Simulation summary

Crystal  Symmetry  System  experiment  Method  Calculated energy gap [eV]
ordered In0.5Ga0.5N  Pmc2_1, #26  (010)-oriented surface, 11.6 Å film  In0.5Ga0.5N (alloy, wurtzite, P63mc): band gap 1.75 eV (film, 295 K, optical absorption)  HSE06 hybrid DFT  1.50
Hg1 In4 P4 S1  R3m, #160  (11-20)-oriented surface, 4.2 Å film  -  DFT-LDA  1.91
Sr2ScNbO6  P21/c  (010) surface, 8.5 Å film  -  DFT (PBEsol)  2.88
Bi2 S1 Sb4 Te8  Cm, #8  two-dimensional (2D) nanosheet, 1 layer  -  HSEsol+SOC  0.49
Al1 Ga1 Se4 Sr1  P4/nbm, #125  (100)-oriented surface, 7.7 Å film  -  HISS  3.83
Ba1 Cu2 P4  Fddd, #70  (010)-oriented surface, 10.0 Å film  -  r²SCAN+SOC  0.00
Ir2 O6 Sn1  C2/m, #12  -  -  HSE06+D3(BJ)  0.00
Mg1 O4 Sn3  C2/m, #12  two-dimensional (2D) nanosheet, 1 layer  -  DFT-LDA  2.32